1. Pd2AuTe6 [P-31m], (0001) biaxial strain, ε∥ = +2.4%, ε⊥ = 0: PET-OMAD-S (machine-learned potential) E_strain 14.21 meV per atom, ⟨σ∥⟩ (tension positive) 3.698 GPa
2. Na2TlAsO4 [I-42m], with the lattice vectors of Na2TlPO4: DFT (r2SCAN) hole conductivity effective mass (directional harmonic mean) 1.304 m₀
3. Pt2NiAgAl6 [P3m1]: MACE-MPA-0 (machine-learned potential) K0 131 GPa
4. B1 InN, at a pressure of 1 GPa: vdW-DF3-opt2 volume 12.8 Å3/atom [experimental value: InN (P63mc) at ambient pressure: volume 15.39 Å³/atom (diffraction)]
5. CaGeTe2 [P4/mmm]: DFT (PBEsol) enthalpy of formation -0.82 eV atom⁻¹
6. MgNa2SnSe4 [I-4]: DFT (r2SCAN) K0 24 GPa
7. Mg4Hg2STe5 [P3m1]: PET-MAD-S 1.6 (machine-learned potential) volume 25.9 Å3/atom
8. VFeCoGa [F-43m], -1.6% uniaxial strain along [001]: PBEsol+SOC net spin moment 0.24 Bohr magnetons per atom
9. Y3TaO7 [Cmcm], +2.25% shear, axes [001] and [100]: HSE12s calculated direct band gap 5.466 eV
10. Cd4Hg2SeTe5 [Cm], at a pressure of 2 GPa: hybrid DFT (HSE06) unit-cell parameter a 16.76 Å, b-axis length 4.526 Å, c lattice constant 10.78 Å, density 6.609 g/cm^3, ⟨dNN⟩ 2.744 Å, shortest Cd–neighbor distance in the first coordination shell 2.637 Å
11. Rb2UBr6 [Fm-3m], +1.5% biaxial strain in the (001) plane: v2-sregTM net spin moment 0.22 Bohr magnetons per atom
12. Nb2Pt3 [I4/mmm]: BEEF-vdW enthalpy of formation -0.59 eV atom⁻¹